tetragonal Ti₂Cr (I4/mmm) by GGA-PBEsol => volume 14.6 Å3/atom
orthorhombic Mg₂Al (Cmcm) by OFR2 => volume 19.7 Å3/atom
tetragonal Ru₄CoAu₄ (I4/mmm), -1.2% biaxial strain in the (100) plane by HISS (remark: doubtful) => volume 15.7 Å3/atom
cubic TaPt (Pm-3m) by HSE => volume 16.7 Å3/atom
monoclinic Se (C2/c) by rev-vdW-DF2 => volume 29.5 Å3/atom [observed: Se (P21/c): volume = 29.25 Å³/atom (150 K, diffraction)]
hexagonal HfAuB₄ (P6/mmm) by WC => volume 10.2 Å3/atom
ZnIn4P4O (R3m) by GGA-PBEsol => volume 23.0 Å3/atom
orthorhombic KU₂Te₆ (Immm) by MACE-MPA-0 (machine-learned potential) => volume 34.1 Å3/atom
trigonal Au₅In₂Sn₂ (P-3m1), at 0.5 GPa by BEEF-vdW => volume 23.8 Å3/atom
orthorhombic Nb₅Pb (Cmmm) by PET-OMat-S (machine-learned potential) => volume 19.2 Å3/atom
tetragonal Ir₁₂Co₂Ni (I4/m), +0.8% biaxial strain in the (001) plane by MACE-MPA-0 (machine-learned potential) => volume 13.9 Å3/atom
cubic Cs₂UI₆ (Fm-3m) by PET-OMat-S (machine-learned potential) => volume 50.9 Å3/atom
orthorhombic InGa₄Sb₂As₃ (Imm2) by GGA-PBEsol => volume 26.1 Å3/atom
orthorhombic Li₂Al (Immm) by r²SCAN => volume 15.8 Å3/atom
hexagonal Ti₄InSiC₂ (P-6m2) by MS1 => volume 14.0 Å3/atom
hexagonal LaIr₃Ni₂ (P6/mmm) by N12 => volume 16.0 Å3/atom
monoclinic Mo₃S₂Se₄ (Cm), +1.5% biaxial strain in the (001) plane by r2SCAN+D3(BJ) => volume 20.0 Å3/atom
tetragonal Nb₂Mo₂AgCu₃ (P4mm), +0.8% biaxial strain in the (001) plane by GGA-PBEsol => volume 15.0 Å3/atom
monoclinic Sn₃In₂Se₃Te₃ (C2/m) by MACE-MPA-0 (machine-learned potential) => volume 29.7 Å3/atom
orthorhombic Ta₃Ga₄ (Immm) by BEEF-vdW => volume 16.6 Å3/atom
rhombohedral ZnInAsSe (R3m), +4.5% biaxial strain in the (0001) plane by WC => volume 27.0 Å3/atom
tetragonal BaIrPb (P4/nmm), at 8 GPa by LDA => volume 24.5 Å3/atom
hexagonal Hf₃Zr₃PtSb₂ (P-62m) by r2SCAN+rVV10 => volume 21.4 Å3/atom
MnTiCl6 (R-3) by GGA-PBEsol => volume 21.7 Å3/atom